Simulation summary

monoclinic As1 Ca1 La1 Te1 [P2$_1$/m, monoclinic]
functional: DFT (PBE)
calculated least direct gap: 0.76 eV

orthorhombic Co1 O5 Sr4 [Pmmm, orthorhombic]
functional: r2SCAN meta-GGA
calculated least direct gap: 1.08 eV

tetragonal Cs2 F6 Pb1 Zn1 [P4mm, tetragonal]
functional: PBE0
calculated least direct gap: 5.85 eV
density: 5.61 g/cm³
energy above competing phases: 52 meV/atom

monoclinic Br1 Ga1 I2 [P2$_1$/c, monoclinic]
functional: HSE06 hybrid DFT
calculated least direct gap: 3.73 eV

huntite-type LuAl$_3$(BO$_3$)$_4$
functional: r2SCAN meta-GGA
calculated least direct gap: 6.52 eV

tetragonal F6 Mo1 Tc1 [P4/mmm, tetragonal]
functional: r2SCAN+U
calculated least direct gap: 0.56 eV

cubic Rh1 Te1 Y1 [F-43m, cubic]
functional: HSE06 hybrid DFT
calculated least direct gap: 0.89 eV

double perovskite La$_2$CoTiO$_6$
functional: DFT (PBE)
calculated least direct gap: 0.48 eV

orthorhombic O11 Pa2 W2 [Cmm2, orthorhombic]
functional: HSE06 hybrid DFT
calculated least direct gap: 4.00 eV

cubic ordered LiBa$_{0.5}$Sr$_{0.5}$H$_3$ [Fm-3m, cubic]
functional: HSE06 hybrid DFT
calculated least direct gap: 3.06 eV

BaAuSeF [Cmme]
functional: HSE06 hybrid DFT
calculated least direct gap: 2.38 eV

rhombohedral B1 Li6 N3 [R-3, rhombohedral]
functional: r2SCAN meta-GGA
calculated least direct gap: 1.89 eV

hexagonal Cu1 K3 O3 [P6$_3$/m, hexagonal]
functional: r2SCAN meta-GGA
calculated least direct gap: 0.92 eV

BeSe [R3m]
functional: HSEsol
calculated least direct gap: 5.08 eV
density: 4.36 g/cm³
experiment: BeSe (sphalerite, F-43m): density 4.315 g/cm³; BeSe (zincblende, F-43m): smallest direct gap 5.5 eV (direct gap at zone centre)

orthorhombic Ag1 Cs2 P1 S4 [Fddd, orthorhombic]
functional: HSE06 hybrid DFT
calculated least direct gap: 3.68 eV

orthorhombic F6 Lu1 Tl1 [Amm2, orthorhombic]
functional: HSE06 hybrid DFT
calculated least direct gap: 4.17 eV

orthorhombic Cl2 I2 Ta1 [Immm, orthorhombic]
functional: HSE06 hybrid DFT
calculated least direct gap: 2.01 eV

orthorhombic K2 Mn1 Se2 [Ibam, orthorhombic]
functional: r2SCAN+rVV10
calculated least direct gap: 2.73 eV

monoclinic S1 Tl1 [P2$_1$/c, monoclinic]
functional: HSE06 hybrid DFT
calculated least direct gap: 1.85 eV
experiment: S1 Tl1 (α-NaFeO2 type, R-3m): optical gap 1.0 eV (normal conditions, approximate, optical absorption)

monoclinic Cu1 Li2 N1 [C2/m, monoclinic]
functional: HSE06 hybrid DFT
calculated least direct gap: 1.35 eV
density: 3.57 g/cm³
energy above competing phases: 13 meV/atom

cinnabar HgTe
functional: HSE06 hybrid DFT
calculated least direct gap: 1.42 eV
experiment: HgTe (F-43m): band gap 0 eV (a semimetal, at an unstated temperature)

orthorhombic Mo1 Na2 O4 [Cmcm, orthorhombic]
functional: HSE06 hybrid DFT
calculated least direct gap: 6.02 eV
experiment: Mo1 Na2 O4 (Fd-3m): optical gap 4.57 eV (absorption edge from [F(R)hv]^2 plot, UV-Vis diffuse reflectance)

monoclinic Cl1 Hg1 [P2$_1$/c, monoclinic]
functional: HSE06 hybrid DFT
calculated least direct gap: 3.61 eV

orthorhombic Bi1 Cs1 Hg1 Te3 [Cmcm, orthorhombic]
functional: HSE06 hybrid DFT
calculated least direct gap: 1.15 eV